Computed values

rVV10 predicts that 3R-TaS2 [R3m] (+2% biaxial strain in the (0001) plane) (remark: without LO-TO splitting) has a highest-frequency Γ mode without LO–TO splitting of 379 cm-1. In the lab, unstrained TaS2 (2H, P63/mmc) shows a highest zone-centre phonon of 400 cm⁻¹ (Raman spectroscopy). PET-OMAD-S (machine-learned potential) gives In2Al3P3As2 [R3m] (remark: without LO-TO splitting) a highest-frequency Γ mode without LO–TO splitting of 435 cm-1.